half-Heusler NiZrGe (F-43m) (+1.5% biaxial strain in the (001) plane) was studied in SG4, where its minimum optical phonon frequency ω_min at the Γ point (imaginary modes negative) equals 205.8 1/cm.
orthorhombic In3SbSe2 (Immm) (at 0.5 GPa) was studied in HSE06, where its minimum optical phonon frequency ω_min at the Γ point (imaginary modes negative) equals 23.15 1/cm.
Within MACE-MPA-0 (machine-learned potential), tetragonal HfSr2Se4 (I4/mmm) (on the lattice of Ba2HfSe4) is found to have a minimum optical phonon frequency ω_min at the Γ point (imaginary modes negative) of -41.29 1/cm.
orthorhombic AlY2Si2 (Immm) (+0.5% biaxial strain in the (001) plane) was studied in PET-OMAD-S (machine-learned potential), where its minimum optical phonon frequency ω_min at the Γ point (imaginary modes negative) equals 140.4 1/cm.
orthorhombic BiNiTe (Pmn21) was studied in r2SCAN, where its minimum optical phonon frequency ω_min at the Γ point (imaginary modes negative) equals 69.22 1/cm.
tetragonal GaCa5 (P4/mmm) was studied in PBEsol, where its minimum optical phonon frequency ω_min at the Γ point (imaginary modes negative) equals 56.68 1/cm, its phonon-limited in-plane resistivity ρ_ab at room temperature equals 20.94 micro-ohm cm, its phonon-limited resistivity along the c axis at room temperature equals 22.60 micro-ohm cm, its dimensionless electron–phonon coupling λ_el-ph equals 0.166 and its mean free path of electrons at room temperature equals 13.18 nm.
Within PBEsol+D3, zincblende magnesium selenide (+0.75% biaxial strain in the (111) plane) is found to have a minimum optical phonon frequency ω_min at the Γ point (imaginary modes negative) of 284.4 1/cm.
trigonal In4N3P (P3m1) was studied in r2SCAN, where its minimum optical phonon frequency ω_min at the Γ point (imaginary modes negative) equals 45.21 1/cm.
Within PBEsol, tetragonal Sr2Se3 (I41md) (at 1 GPa) is found to have a minimum optical phonon frequency ω_min at the Γ point (imaginary modes negative) of 22.41 1/cm.
tetragonal CrWV4 (P4/mmm) was studied in SevenNet-l3i5 (machine-learned potential), where its minimum optical phonon frequency ω_min at the Γ point (imaginary modes negative) equals 71.73 1/cm.
rhombohedral Cd3Be2S3Te2 (R3m) was studied in PBEsol, where its minimum optical phonon frequency ω_min at the Γ point (imaginary modes negative) equals 26.84 1/cm.
orthorhombic Zn2MgSe3 (Imm2) was studied in PBEsol, where its minimum optical phonon frequency ω_min at the Γ point (imaginary modes negative) equals 65.25 1/cm, its mean electronic dielectric constant ε_∞ equals 6.373, its lattice thermal conductivity (κ_xx + κ_yy + κ_zz)/3 at room temperature equals 12.24 W/(m K), its isotopically pure lattice thermal conductivity κ_pure at room temperature, averaged over x, y and z equals 12.68 W/(m K) and its static refractive index n(0) averaged over directions equals 2.525. As measured, Zn2MgSe3 (alloy, P63mc) has a thermal conductivity of 2.287 W/(m K) (295 K, photopyroelectric calorimetry).
Within r2SCAN, rhombohedral ThLiNSe (R-3m) (+2.25% shear strain between [11-20] and [1-100]) is found to have a minimum optical phonon frequency ω_min at the Γ point (imaginary modes negative) of 83.00 1/cm.
Within HSE06, tetragonal AuPdZr4 (I422) (on the lattice of Zr4PdCu) is found to have a minimum optical phonon frequency ω_min at the Γ point (imaginary modes negative) of 106.0 1/cm.
ZrRh2Li (P4/mmm) (+1.2% shear strain between [110] and [001]) was studied in HSE06, where its minimum optical phonon frequency ω_min at the Γ point (imaginary modes negative) equals 129.2 1/cm.
tetragonal InNb5 (P4/mmm) (+3.6% biaxial strain in the (001) plane, other dimensions held) was studied in HSE06, where its minimum optical phonon frequency ω_min at the Γ point (imaginary modes negative) equals 84.84 1/cm.
tetragonal SnGaTi2 (I-4m2) was studied in HSE06, where its minimum optical phonon frequency ω_min at the Γ point (imaginary modes negative) equals 137.7 1/cm.
FeB (P-6m2) (+0.75% biaxial strain in the (11-20) plane) was studied in PBEsol, where its minimum optical phonon frequency ω_min at the Γ point (imaginary modes negative) equals 569.5 1/cm.
Within PBEsol, cubic AlGaZnNi (F-43m) is found to have a minimum optical phonon frequency ω_min at the Γ point (imaginary modes negative) of 77.07 1/cm.
cubic YAl2Sr (Fm-3m) was studied in PET-OMat-S (machine-learned potential), where its minimum optical phonon frequency ω_min at the Γ point (imaginary modes negative) equals 133.1 1/cm.
Within HSE06, CdAlSbSe (R3m) (-1% biaxial strain in the (0001) plane) is found to have a minimum optical phonon frequency ω_min at the Γ point (imaginary modes negative) of 45.58 1/cm.
hexagonal CrP2 (chromium diphosphide) (P63/mmc) was studied in optB88-vdW+U, where its minimum optical phonon frequency ω_min at the Γ point (imaginary modes negative) equals 108.3 1/cm.
orthorhombic Cu3AsS4 (Pmn21) (+1% biaxial strain in the (100) plane) was studied in r2SCAN, where its minimum optical phonon frequency ω_min at the Γ point (imaginary modes negative) equals 63.90 1/cm.
Within HSE06, Au3AgZn4 (R-3m) (at 20 GPa) is found to have a minimum optical phonon frequency ω_min at the Γ point (imaginary modes negative) of 64.51 1/cm.